V3CN2 (Immm, No. 71); PET-OMat-S (machine-learned potential); average volume per atom: 8.9 Å3/atom
TiPtCu (P-6m2); PET-OMAD-S (machine-learned potential); average volume per atom: 14.1 Å3/atom
intermetallic SrMg2Bi2 (I4/mmm, No. 139), (001) biaxial strain, ε = +2%; PBEsol+D3; average volume per atom: 30.7 Å3/atom
cesium magnesium lead sulfide (Cs2MgPbS4) (I-42m, No. 121); PET-OMAD-S (machine-learned potential); average volume per atom: 29.4 Å3/atom
magnesium lead zinc selenide (MgPbZnSe3) (P3m1, No. 156); r2SCAN; average volume per atom: 28.6 Å3/atom
lanthanum tin selenide (La4SnSe3) (I4/mmm, No. 139), uniaxial [100] strain of +0.8%; MACE-MPA-0 (machine-learned potential); average volume per atom: 30.4 Å3/atom
L12 TiAl3 (Pm-3m), -0.5% biaxial strain in the (001) plane; PET-MAD-S 1.6 (machine-learned potential); average volume per atom: 15.4 Å3/atom
intermetallic HfAg2In (Fm-3m, No. 225); SCAN; average volume per atom: 18.6 Å3/atom
Al6As5Sb (Pmm2, No. 25); PBEsol; average volume per atom: 23.8 Å3/atom
barium silver gallium germanide (BaAg2GaGe) (I4mm, No. 107); LDA; average volume per atom: 21.7 Å3/atom
intermetallic Ti4CoCu3 (P4mm, No. 99); MACE-MPA-0 (machine-learned potential); average volume per atom: 14.2 Å3/atom
Mn3ZnO4 (P-43m); PET-OMat-S (machine-learned potential) (remark: not the ground state); average volume per atom: 13.8 Å3/atom
intermetallic ZrNbAl4 (F-43m, No. 216); optB86b-vdW; average volume per atom: 16.7 Å3/atom
intermetallic SrHfPt2 (P4/mmm, No. 123); HISS; average volume per atom: 21.5 Å3/atom
copper silver oxide (CuAgO) (Cmcm, No. 63); PBEsol; average volume per atom: 13.3 Å3/atom
cobalt telluride (CoTe5) (P2/m, No. 10), at p = 2 GPa; PET-OMat-S (machine-learned potential) (remark: doubtful); average volume per atom: 27.8 Å3/atom
BeZnSeTe (Pmm2, No. 25), uniaxial [001] strain of +1%; PBEsol; average volume per atom: 22.2 Å3/atom
NaNbS3 (R-3); vdW-DF-cx; average volume per atom: 22.4 Å3/atom
RhSn2 (Fm-3m), +1% biaxial strain in the (001) plane; rev-vdW-DF2; average volume per atom: 22.9 Å3/atom; vs measured: unstrained RhSn2 (I4/mcm): volume 19.37 Å³/atom (diffraction)
intermetallic Ti2MoAl (P4/mmm, No. 123); MS1; average volume per atom: 16.1 Å3/atom
zirconium molybdate (ZrMo2O8) (P-3m1, No. 164); rVV10; average volume per atom: 16.0 Å3/atom; vs measured: ZrMo2O8 (C2/c): volume 13.00 Å³/atom (diffraction)
potassium gallium telluride (KGaTe2) (I4/mcm, No. 140); HISS; average volume per atom: 32.5 Å3/atom
Cs2Na2Mg4As3P (I4mm, No. 107), at p = 4 GPa; r2SCAN; average volume per atom: 25.1 Å3/atom
ordered GaP0.5Sb0.5 (R3m, No. 160), (0001) biaxial strain, ε = +1.2%; revPBE0+SOC; average volume per atom: 25.2 Å3/atom
cubic mercury telluride (F-43m, No. 216), (001) biaxial strain, ε = -1.5%; LDA; average volume per atom: 33.3 Å3/atom; vs measured: unstrained HgTe (F-43m): volume 33.85 Å³/atom (diffraction)
barium palladium oxide (BaPdO3) (P63/mmc, No. 194); r²SCAN+rVV10; average volume per atom: 14.5 Å3/atom
CsRbLi2Br3Cl (Amm2, No. 38); r2SCAN; average volume per atom: 32.0 Å3/atom
Ca2ZnO3 (Pnma); HSE06; average volume per atom: 12.6 Å3/atom
intermetallic ZrSc3In2Al2 (I4mm, No. 107); HSE06; average volume per atom: 20.7 Å3/atom
Nb6GePt (Pm-3, No. 200); PBEsol; average volume per atom: 16.8 Å3/atom
silver hafnium iodide (Ag2HfI6) (R-3, No. 148); r²SCAN+D3(BJ); average volume per atom: 35.2 Å3/atom
Cd4Zn3Te7 (R3m); Stillinger-Weber (force field); average volume per atom: 31.4 Å3/atom